Simulation summary

[r2SCAN] HIK₂S in P2₁/m: calculated minimum direct band gap = 4.115 eV
[r2SCAN] 15R-ZnS in R3m, +0.8% biaxial strain in the (0001) plane: lattice parameter a = 3.837 angstrom, lattice parameter c = 46.58 angstrom, theoretical density = 4.085 g/cm^3, ⟨dNN⟩ = 2.340 angstrom, minimum distance from S to its nearest neighbors = 2.336 angstrom, longest S bond length in the first coordination shell = 2.345 angstrom [expt.: unstrained ZnS (15R, R3m): a = 3.82, c = 46.8 Å (hexagonal axes); unstrained ZnS (phase not stated): density = 4.102 g/cm³]
[r2SCAN] AuCa₂Ga₃ in Cm, -0.8% uniaxial strain along [001]: V/N = 21.0 Å³ per atom
[PBEsol] Ga₄In₂PSb₅ in P3m1, on the lattice of In2Ga4PAs5: lowest zone-centre optic mode frequency (negative when imaginary) = -29.79 cm-1
[r2SCAN] BeTe₂Zn in P-4m2: lattice parameter a = 4.152 angstrom, lattice parameter c = 5.926 angstrom, theoretical density = 5.357 g/cm^3, ⟨dNN⟩ = 2.518 angstrom, d_min(Zn–any atom) = 2.622 angstrom
[r2SCAN+D4] SiP in C2/m, +1.5% uniaxial strain along [010]: strain energy = 2.274 meV/atom, uniaxial stress (+ tensile, − compressive) = 2.328 GPa
[GW (G0W0@r2SCAN)] CN₄Si₂ in Aea2, +1.5% shear strain between [001] and [100]: calculated band gap = 6.86 eV
[HSE06] CaLu₂Ru in P4/mmm: V/N = 27.0 Å³ per atom
[HSE06] WRu3 in P63/mmc, on the lattice of TaRu3: calculated band gap = 0.00 eV
[PBEsol+DMFT] OTi in P-62m: highest long-lived on-site d-electron moment in the paramagnetic (PM) phase = 0.080 μ_B, largest unscreened (instantaneous) d-shell local moment = 1.476 μ_B, mass enhancement m*/m = 1.214
[r2SCAN] BP in P6₃/mmc: ΔEf = 0.86 eV/atom [expt.: BP (phase not stated): formation enthalpy = -27.6 kcal/mol, or -0.598 eV/atom (298 K, crystalline, fluorine bomb calorimetry)]
[rVV10] Se₆SnTaTi in P3m1, on the lattice of HfTaSnSe6: calculated band gap = 0.00 eV
[LDA] 1T-Se₂Ti, -2.4% uniaxial strain along [1-100]: near-Fermi-level density of states (DOS, window half-width ≈ 0.2 eV) = 0.344 states/eV per atom, ⟨vF⟩ = 4.624 10⁵ m/s, strain energy = 4.207 meV/atom, uniaxial stress (+ tensile, − compressive) = -2.742 GPa
[r2SCAN] TaNb2HfC4 in P3m1 (remark: without LO-TO splitting): highest Γ-point phonon frequency = 620 cm-1
[PET-OMat-S (machine-learned potential)] tetragonal S₂Si, -1.6% biaxial strain in the (001) plane: V/N = 22.9 Å³ per atom [expt.: unstrained S2Si (I-42d): volume = 21.34 Å³/atom (diffraction)]
[r2SCAN] LiPtZn in I4mm: theoretical density = 11.12 g/cm^3, ⟨dNN⟩ = 2.576 angstrom, lattice parameter a = 3.077 angstrom, lattice parameter c = 8.436 angstrom, mean distance between the lithium site and the 12 closest atoms = 2.706 angstrom
[MACE-MPA-0 (machine-learned potential)] Se₂SnTa in P-6m2, -0.75% uniaxial strain along [1-100]: lowest zone-centre optic mode frequency (negative when imaginary) = 26.21 cm-1
[vdW-DF2] Cr₃Ga₂Mn in P4mm: K0 = 164 GPa
[HISS] Al₅N₂PSb₂ in Cm: V/N = 17.9 Å³ per atom
[PBEsol] AlAsTeZn in R3m: K0 = 60 GPa
[PBEsol] CrTi₄ in I4/m: lowest zone-centre optic mode frequency (negative when imaginary) = 64.87 cm-1
[r2SCAN] Cs5F4Br in C2/m (remark: doubtful): direction-averaged hole mass mh (harmonic mean) = 2.840 m₀
[PBEsol] ordered NaIn₀.₅Ga₀.₅Se₂ in I-4: lowest zone-centre optic mode frequency (negative when imaginary) = 47.85 cm-1, mean electronic dielectric constant ε∞ = 5.548, n∞ (orientational average) = 2.356, birefringence Δn (ne − no) = 0.030
[r2SCAN] ordered In₀.₆Ga₀.₄Sb in R3m: theoretical density = 5.551 g/cm^3, ⟨dNN⟩ = 2.729 angstrom, lattice parameter a = 4.518 angstrom, lattice parameter c = 55.47 angstrom, mean distance between the antimony site and the 4 closest atoms = 2.770 angstrom